First-principles data

## La6CO5 in C2/m, (010) surface, 10.9 Å film
WC results
work function: 0.9 eV

## Cd6SSe3Te2 in Pm, bismuth atom occupying a tellurium lattice site (site 1 of 2), 1 of 8 replaced
DFT-PBEsol results
remark: doubtful
substitution energy: 1.8 eV

## Cu3Au-type Cu3Pd
DFT-r2SCAN results
volume: 12 Å³ per atom
measured: volume 12.56 Å³/atom (diffraction)

## Mg9InSn2 in P4/mmm, Zn substituting for In, 1 in 4
r²SCAN+SOC results
density of states within about 0.4 eV of the Fermi level: 0.358 states/eV per atom

## Sn3Ge2 in Cm
DFT-PBEsol results
formation energy: 0.1 eV per atom

## YGeS in I4/mmm
r²SCAN+rVV10 results
density of states within about 0.4 eV of the Fermi level: 0.334 states/eV per atom

## Ir6CrV in P-6m2
vdW-DF-C09 results
density of states within about 0.4 eV of the Fermi level: 0.643 states/eV per atom

## AuFr4Cl3 in Cmmm, neutral native gold interstitial, 32-atom supercell
RS-DDH results
calculated gap between filled and empty levels: 2.136 eV
net spin moment of the cell: 1 μB
largest spin moment on one atom: 0.156 μB

## Rh4Ir in R-3m, silver atom occupying a rhodium lattice site (next to 3 Ir and 9 Rh), 1 of 28 replaced
DFT-r2SCAN results
density of states within about 0.4 eV of the Fermi level: 1.248 states/eV per atom

## HfY2CaAs4 in P2/m, bismuth atom occupying a calcium lattice site, 1 of 4 replaced
mBEEF results
remark: doubtful: it includes the strain energy of another functional's geometry
substitution energy: 3.1 eV

## SnCu2Au2 in P4/mbm, aluminum atom occupying a tin lattice site, 1 of 6 replaced
DFT-r2SCAN results
substitution energy: -0.4 eV

## Rb2PdSe2 in Immm
PBEsol+DMFT results
largest lasting moment of a d shell in the paramagnet: 0.020 μB
largest instantaneous moment of a d shell: 0.771 μB

## cubic CaF2(311), 8.2 Å thin film
DFT-HSE06 results
ionization potential: 8.5 eV
measured: CaF2 (Fm-3m): ionisation energy 11.96 eV (printed as work function, Fermi energy plus half the gap)

## RhCoV5Nb in Pmm2
PET-OMat-S (machine-learned potential) results
formation energy: -0.2 eV per atom

## SnAgScS3(010) in Cmcm, 6.8 Å thin film
DFT-PBEsol results
mean distance to the nearest neighbour: 2.464 Å
distance between the film's outermost nuclei: 4.906 Å
shortest distance between two atoms: 2.342 Å

## AlRhIrMg(110) in F-43m, 4.3 Å thin film
DFT-PBEsol results
density of states within about 0.2 eV of the Fermi level: 1.182 states/eV per atom